DFT results

formula  space group  case  experiment  theory  remark  highest Γ-point phonon frequency [cm-1]
C11b niobium disilicide  -  -0.5% (001) biaxial strain  -  PBE  without LO-TO splitting  324
hexagonal zinc telluride  P6_3mc  -  ZnTe (F-43m): highest zone-centre phonon 176.8 cm⁻¹ (inelastic neutron scattering at room temperature)  PBEsol  without LO-TO splitting  183
cubic CdZnGa4O8  F-43m  -  -  SevenNet-0 (machine-learned potential)  without LO-TO splitting  718
Al2SbAs  P-4m2  -  -  PBE  without LO-TO splitting  348
3C-silicon carbide  -  +1% [001] uniaxial strain  unstrained SiC (3C (zinc blende), F-43m): highest zone-centre phonon 797.5 cm⁻¹ (292 K, FTIR reflectance)  r2SCAN  without LO-TO splitting  795
wurtzite GaN  P63mc  +2.4% biaxial strain in the (11-20) plane, other dimensions held  unstrained GaN (P63mc): highest zone-centre phonon 692 cm⁻¹ (300 K, inelastic x-ray scattering)  PBEsol  without LO-TO splitting  632
trigonal NaLi2H3  P-3m1  -2% [11-20] uniaxial strain  -  PBEsol  without LO-TO splitting  1015
trigonal Ga2BP2Sb  P3m1  -  -  PET-OMAD-S (machine-learned potential)  without LO-TO splitting  556
trigonal Hg2SSe  P3m1  +2% [0001] uniaxial strain  -  PET-OMat-S (machine-learned potential)  without LO-TO splitting  221
TiNbCGe  R3m  -  -  PET-MAD-S 1.6 (machine-learned potential)  without LO-TO splitting  628
NbP  I41md  +0.75% biaxial strain in the (001) plane  unstrained NbP (I41md): highest zone-centre phonon 391 cm⁻¹ (single crystal, Raman at room temperature)  PBEsol  without LO-TO splitting  389
CuPt-ordered InGaSb2  R3m  -2.4% (0001) biaxial strain  -  PBE  without LO-TO splitting  204
hexagonal MoNbS4  P-6m2  -  -  rev-vdW-DF2  without LO-TO splitting  436
half-Heusler NbCoSb  -  ε_biax = +2.4% in the (001) plane, all other strains zero  -  PBEsol  without LO-TO splitting  211
rhombohedral Ge3Si  R3m  -1% (10-10) biaxial strain  -  Tersoff (force field)  without LO-TO splitting  438
SnSi2Ge3  I-4m2  +0.75% biaxial strain in the (001) plane  -  GFN1-xTB (tight binding)  without LO-TO splitting  336
InGaS2  R3m  -  -  PBEsol+D3  without LO-TO splitting  336
tetragonal silver(I,III) oxide  P4_2/mmc  -1.6% (001) biaxial strain  -  r2SCAN  without LO-TO splitting  475
tetragonal YGaN2  P-4m2  -  -  PBEsol  without LO-TO splitting  601
half-Heusler ScAuSn  F-43m  -1.5% uniaxial strain along [001]  -  RPBE  without LO-TO splitting  196
cobalt aluminate spinel  -  +2.4% (001) biaxial strain  unstrained CoAl2O4 (Fd-3m): highest zone-centre phonon 755 cm⁻¹ (single crystal, Raman)  PBEsol  without LO-TO splitting  730
orthorhombic KNa2Cl3  Immm  -  -  LDA  without LO-TO splitting  240
Fe3WSb4  P2/m  -  -  MACE-MPA-0 (machine-learned potential)  without LO-TO splitting  216
tetragonal HZO  P-4m2  -  -  PBE  without LO-TO splitting  642